compound & space group & system & theory & remark & result & expt. \\
\hline
HfTa2Nb3N6 & Pm, no. 6 & point defect Pb_Nb (site 1 of 3), on 1 of 6 sublattice sites & LAK & doubtful: it includes the strain energy of another functional's geometry & ΔE_sub 6.11 eV & - \\
Ag2CuAl9 & P4/mmm, no. 123 & point defect Vac_Al^× (site 3 of 4), simulation box of 24 atoms & PBEsol & doubtful & N(E) within ~0.4 eV of EF 0.360 states/eV per atom & - \\
CoFe & Pm-3m, no. 221 & - & PBEsol & - & maximum spin magnetic moment on a single atom 2.701 μB & ordered moment = 3 μB (B2, for Fe, ordered alloy, approximate value, polarised neutron diffraction) \\
CuPt-ordered GaAs0.5Sb0.5 & - & point defect Ga_i^×, 28 atoms per supercell, pure elements as reference & PBE & - & E_f 1.60 eV & - \\
ordered GaTe0.25Se0.75 & P3m1, no. 156 & point defect Cl_Te, on 1 of 4 sublattice sites & MACE-MPA-0+D3(BJ) (machine-learned potential) & - & ΔE_sub -0.93 eV & - \\
Ru2B3 & P63/mmc & neutral H interstitial, 40-atom cell & r2SCAN+rVV10 & - & N(E) within ~0.4 eV of EF 0.205 states/eV per atom & - \\
TiHf3C3N & R3m & neutral C vacancy (site 2 of 3), 32-atom cell & LDA & - & N(E) within ~0.4 eV of EF 0.229 states/eV per atom & - \\
Al5NP4 & Imm2, no. 44 & - & LDA & doubtful: it includes the strain energy of another functional's geometry & E_f -0.69 eV per atom & - \\
Ta2NbN3(010) surface & Imm2, no. 44 & 13.5 Å slab & PW91 & doubtful: it includes the strain energy of another functional's geometry & surface energy γ 3.19 J m-2 & - \\
quaternary Heusler VFeCoAl & F-43m & (110) surface, 4.0 Å film & AM05 & doubtful: it includes the strain energy of another functional's geometry & surface energy γ 2.70 J m-2 & - \\
chalcopyrite MgSiP2 & - & - & PBEsol & - & Voigt–Reuss–Hill shear modulus 31.77 GPa; Hill-averaged Young's modulus 83.55 GPa; elastic modulus C11 123.2 GPa; elastic modulus C12 54.18 GPa; elastic modulus C13 65.13 GPa; elastic modulus C33 78.16 GPa & - \\
ferroelectric LiNbO3 & R3c, no. 161 & - & MACE-MPA-0 (machine-learned potential) & - & elastic modulus C44 33.29 GPa; Poisson's ratio (Hill) 0.300; aggregate compressional wave velocity VP 5.889 km/s; polycrystalline shear wave velocity 3.148 km/s; Debye temperature from elastic constants 468.1 K & C44 = 59.84 GPa (296 K, ultrasonic velocities), Poisson's ratio = 0.25, longitudinal speed of sound = 6.672 km/s (trigonal, single crystal, 298 K, Hill average of single-crystal constants, adiabatic, ultrasonic pulse), transverse speed of sound = 3.777 km/s (trigonal, single crystal, 293 K, Hill average of single-crystal constants, adiabatic, resonance), Debye temperature = 503 K \\